Simulation summary

With DFT-PBEsol, we obtain for NiAg5 (space group Cmmm, No. 65) a N(E) within ~0.2 eV of EF of 0.389 states/eV per atom, a shear modulus (VRH average) of 39.38 GPa, a Hill Young's modulus EH of 107.4 GPa, a Poisson's ratio νH in the Hill approximation of 0.364, a polycrystalline longitudinal sound velocity of 4.163 km s⁻¹ and a polycrystalline shear wave velocity of 1.925 km s⁻¹. With DFT-PBEsol, we obtain for InB4PSb4 (space group I-4) an electron effective mass m* of 0.35 m0. With DFT-PBEsol, we obtain for NaRhF6 (space group R-3) (-2.4% biaxial strain in the (0001) plane) a volume of 14.8 Å³/atom. With r2SCAN+D3(BJ)+SOC, we obtain for Y4CuZn (space group P4/mmm) (on the lattice of Y4AgZn) a N(E) within ~0.2 eV of EF of 1.149 states/eV per atom. Calculations on Ir6Zn3ZrAl2 (space group Immm, No. 71) with DFT-r2SCAN yield a N(E) within ~0.4 eV of EF of 0.214 states/eV per atom, an ω_max(Γ) of the simulation cell of 326.4 cm-1 and a formation energy referenced to the Fm-3m phases of Ir2ZnAl and Ir2ZnZr of -2.377 meV atom⁻¹. Calculations on fergusonite YNbO4 (space group C2/c, No. 15) with mTASK yield a calculated bandgap of 4.90 eV. In the lab, it shows a band gap of 4.55 eV (monoclinic fergusonite, powder, UV-vis diffuse reflectance). Calculations on Y4O (space group Pm-3m, No. 221) with DFT (LDA) yield a K0 of 72 GPa. With DFT (LDA), we obtain for Cu2SbPS8 (space group C2, No. 5) (remark: doubtful) an electron effective mass m* of 0.86 m0. Calculations on KLiZnTe2 (space group I-4m2, No. 119) with PET-OMat-S (machine-learned potential) (remark: without LO-TO splitting) yield a highest Γ-point phonon frequency of 322 cm-1. Calculations on Na5LiO6 (space group R32, No. 155) with DFT-r2SCAN yield a crystal density of 2.518 g/cm^3, an average nearest-neighbor distance of 1.946 Å, a cell length a of 6.260 Å, a c lattice constant of 12.70 Å, an average bond length from Li to its 6 closest atoms of 2.454 Å and an average bond length from Na to its 6 closest atoms of 2.333 Å. With WC, we obtain for NaLaHf2O6 (space group R3, No. 146) an E_form of -3.41 eV/atom. Calculations on LuInSe2 (space group Amm2, No. 38) with DFT-HSE06 yield a calculated bandgap of 0.27 eV. With DFT-PBEsol, we obtain for Mn2IrIn (space group F-43m, No. 216) (remark: not the ground state) an E_form of 0.15 eV/atom. With PET-OMAD-S (machine-learned potential), we obtain for LaPt2Si (space group R-3m, No. 166) a K0 of 121 GPa. With PET-OMAD-S (machine-learned potential), we obtain for YPtSb (space group F-43m) a Poisson's ratio νH in the Hill approximation of 0.285, a polycrystalline longitudinal sound velocity of 4.252 km s⁻¹, a polycrystalline shear wave velocity of 2.332 km s⁻¹ and a Debye temperature derived from elastic moduli of 271.3 K. When it is measured, the longitudinal speed of sound is 4.409 km/s (polycrystal, 92.4% dense, ultrasonic pulse echo), the transverse speed of sound is 2.512 km/s (polycrystal, 92.4% dense, ultrasonic pulse echo) and the Debye temperature is 283 K (polycrystal, 92.4% dense, from elastic constants, from ultrasonic pulse-echo speeds of sound). Calculations on AuGeAs (space group R3m, No. 160) with DFT-PBEsol (remark: doubtful: the gap is so narrow that the bands may be inverted) yield a hole effective mass (harmonic mean over directions) of 0.201 m0.